Calculated properties

Ga2Te3 (No. 9)
functional: DFT-LDA
lattice constant a: 12.30 Å
lattice constant b: 7.088 Å
lattice constant c: 7.828 Å
density: 5.891 g/cm³
mean distance to the nearest neighbour: 2.576 Å
β of the conventional cell: 120.4 °
experimental value: Ga2Te3 (sphalerite, F-43m): density 5.75 g/cm³

CoPdNi (No. 156)
functional: r2SCAN meta-GGA
magnetic moment: 1.0 μB/atom

wurtzite CdS
functional: DFT (PBE)
lattice constant a: 4.188 Å
lattice constant c: 6.817 Å
density: 4.632 g/cm³
mean distance to the nearest neighbour: 2.561 Å
shortest distance between two atoms: 2.561 Å
experimental value: a = 4.137, c = 6.717 Å (wurtzite), density 4.82 g/cm³ (greenockite, hexagonal)

ThScAs2 (P4/mmm)
functional: DFT (PBEsol)
remark: doubtful
density of states within about 0.4 eV of the Fermi level: 0.468 states/eV per atom

ordered Ge1.5Si1.5N4 (No. 146)
functional: r2SCAN meta-GGA
computed widest gap near the Fermi level: 3.616 eV
computed gap between filled and empty levels: 3.616 eV

Nb2O5 (No. 8)
functional: r2SCAN meta-GGA
computed band gap: 3.0 eV
experimental value: Nb2O5 (amorphous): band gap 3.4 eV

ordered SnS1.25Se0.75 (No. 6)
functional: HSE06@PBE
computed widest gap near the Fermi level: 1.211 eV
computed gap between filled and empty levels: 1.211 eV
experimental value: SnS1.25Se0.75 (alloy, P-3m1): optical gap 1.71 eV (300 K, piezoreflectance)

rutile HfO2 (P42/mnm), (100) surface, 12.1 Å film
functional: DFT-LDA
electron affinity: 3.9 eV
experimental value: HfO2 (phase not stated): electron affinity 2.5 eV

HgZn5S3Se3 (P3m1), Al substituting for Zn (site 5 of 5), 20% Al
functional: PBE+U
remark: doubtful
net spin moment of the cell: 0.143 μB
largest spin moment on one atom: 0.027 μB

MgPt2Al, (001)-oriented film, about 10 Å thick (on the ordered crystal's own axes), with Cd for the outermost Mg
functional: r2SCAN meta-GGA
remark: doubtful
density of states within about 0.2 eV of the Fermi level: 0.382 states/eV per atom

B2 NiAl (Pm-3m), In substituting for Al, 1 in 16
functional: DFT (PBEsol)
density of states within about 0.4 eV of the Fermi level: 0.413 states/eV per atom

GaAlN2 (R3m), (11-20) surface, 9.4 Å film
functional: PBE+D4
electron affinity: 3.6 eV

ordered SbCl1.5I1.5 (No. 157)
functional: DFT-LDA
formation energy: -0.9 eV/atom

CuInO2(11-20) slab (No. 156), 6.9 Å film
functional: DFT (PBE)
surface energy: 0.6 J/m2

ordered Zr0.5Ti0.5O2 (No. 119)
functional: DFT (PBEsol)
mean electronic relative permittivity: 5.576
long-wavelength refractive index (mean over directions): 2.361
birefringence (extraordinary less ordinary index): -0.152
experimental value: Zr0.5Ti0.5O2 (Pbcn): refractive index 2.2 (film, at 500 nm)

Ti2CTe2 (No. 139), Sb_Te center, 1 in 10
functional: DFT-LDA
density of states within about 0.4 eV of the Fermi level: 0.741 states/eV per atom

Sc3BIn (No. 166), C_B center, 1 in 7
functional: r2SCAN meta-GGA
remark: doubtful
density of states within about 0.4 eV of the Fermi level: 0.652 states/eV per atom

nickeline (NiAs), (10-10) face, 12.7 Å film
functional: optB88-vdW
density of states within about 0.2 eV of the Fermi level: 0.629 states/eV per atom

ZrSiN2F2, (010) film, about 7 Å thick (on the ordered crystal's own axes), with Br for the outermost F
functional: HSE06@PBE
electron affinity: 2.3 eV

KInS2 (R-3m), neutral F interstitial, 28-atom cell
functional: DFT (PBE)
computed widest gap near the Fermi level: 1.895 eV
computed gap between filled and empty levels: 0.000 eV

MgYAg(10-10) slab (No. 189), 13.1 Å film
functional: MACE-MPA-0 (machine-learned potential)
surface energy: 1.0 J/m2

CoNiSi4 (C2/m), (100) surface, 18.5 Å film
functional: DFT (PBEsol)
mean distance to the nearest neighbour: 2.282 Å
distance between the film's outermost nuclei: 16.76 Å
shortest distance between two atoms: 2.246 Å

LiZn (No. 65)
functional: DFT (PBE)
remark: doubtful: the cell and its end members may not have kept one structure
energy of mixing from Li and Zn in the P63/mmc structure: -200.4 meV/atom

quaternary Heusler VFeCoAl(110) slab (No. 216), 6.0 Å film
functional: DFT (PBEsol)
surface energy: 2.6 J/m2